Benchmark for ScNiSn (Pnma)

Volume. Calculations give 17.56 Å³/atom with PBEsol, 17.79 Å³/atom with r²SCAN+rVV10, 18.24 Å³/atom with PBE, 17.99 Å³/atom with r2SCAN and 18.36 Å³/atom with MACE-MPA-0 (machine-learned potential). Measurements give 18.03 Å³/atom (diffraction).